crystal & symmetry & case & experimental value & method & remark & volume [Å³/atom] \\
\hline
C2F6O3 & P-1 & at 3 GPa & C2F6O3 (P-1) at ambient pressure: volume 12.73 Å³/atom (diffraction) & rVV10 & - & 10.4 \\
Ge3Si7 & Imm2 & - & - & DFT-PBEsol & - & 20.8 \\
LiH & R3m & - & LiH (Fm-3m): volume 8.16 Å³/atom (diffraction) & rev-vdW-DF2 & - & 8.2 \\
β-Zn2P2O7 & C2/m & - & Zn2P2O7 (C2/c): volume 11.02 Å³/atom (350 K, diffraction) & r2SCAN+rVV10 & - & 10.6 \\
Ru$_2$Co & C2/c & - & - & PET-OMat-S (machine-learned potential) & - & 12.7 \\
Ta2MoPt & Fm-3m & - & - & LAK & - & 17.2 \\
In$_5$PAs$_4$ & I-4 & - & - & GFN1-xTB (tight binding) & - & 27.8 \\
MgCu$_2$Zn$_3$ & P6/mmm & - & - & DFT-PBEsol & - & 14.6 \\
Rb2K2AuICl2 & P2/m & - & - & DFT-PBEsol & - & 37.5 \\
CrSiTe$_3$ & R-3 & - & - & DFT (LDA) & - & 26.2 \\
MoPt & P4/mmm & - & - & r2SCAN+rVV10 & - & 15.0 \\
AgZr$_2$Al & P4/mmm & - & - & BEEF-vdW & - & 19.7 \\
L21 TiCo$_2$Ga & - & +4.5% biaxial strain in the (001) plane & unstrained TiCo2Ga (Fm-3m): volume 12.50 Å³/atom (diffraction) & DFT (LDA) & doubtful & 12.0 \\
AuSn$_2$In & I4/mmm & - & - & PET-OMAD-S (machine-learned potential) & doubtful: it relaxed to a cell whose proportions differ from the given one's by over 8% & 23.3 \\
β-ZnMoO$_4$ & - & - & ZnMoO4 (P-1): volume 14.27 Å³/atom (diffraction) & r2SCAN+D3(BJ)-ATM & - & 10.8 \\
Mg$_3$Zn$_2$ & Immm & - & - & DFT-PBEsol & doubtful: it relaxed to a cell whose proportions differ from the given one's by over 8% & 18.9 \\
La$_2$PdCuGe$_2$ & P-6m2 & - & - & HISS+SOC & - & 22.7 \\
InAlPSb & P222$_1$ & - & - & revTPSS & - & 27.3 \\
Mg$_2$ScPd$_2$ & C2/m & +1.6% uniaxial strain along [001] & - & MS-B86bl & - & 17.9 \\
Ba$_4$AsSe$_2$I & P2/m & - & - & B3LYP & - & 40.7 \\
BeHg$_2$STe$_2$ & P6$_3$mc & - & - & DFT-r2SCAN & - & 27.8 \\
Sc6Bi4SeS & C2/m & - & - & DFT-r2SCAN & - & 24.4 \\
Cd$_3$SSe$_2$ & Immm & - & - & PET-OMat-S (machine-learned potential) & - & 22.8 \\
TaVTi$_4$Ga$_2$ & I4/mmm & -2% biaxial strain in the (001) plane & - & SevenNet-l3i5 (machine-learned potential) & doubtful: it relaxed to a cell whose proportions differ from the given one's by over 8% & 16.1 \\
CaAuAs & Amm2 & - & - & r2SCAN+SOC & - & 22.6 \\
MgTe & R-3m & +2% uniaxial strain along [11-20] & unstrained MgTe (P63mc): volume 32.42 Å³/atom (diffraction) & rVV10 & - & 33.6 \\
Ti$_2$AgCuAl$_2$ & P-6m2 & - & - & DFT-PBEsol & - & 15.3 \\
Ba$_2$LuPO$_6$ & Fm-3m & - & - & HISS+SOC & - & 12.4 \\
Pb$_2$HgS$_3$ & C2/m & - & - & SevenNet-l3i5 (machine-learned potential) & - & 26.3 \\
Ti$_6$PdSb$_2$ & P-62m & - & - & rMS-RPBEl & - & 18.1 \\
Ga4Se3S & P63mc & +1.2% biaxial strain in the (0001) plane & - & rVV10 & - & 25.3 \\
In3Ga3SSe5 & Cm & +1% biaxial strain in the (001) plane & - & SevenNet-0+D3(BJ) (machine-learned potential) & - & 27.2 \\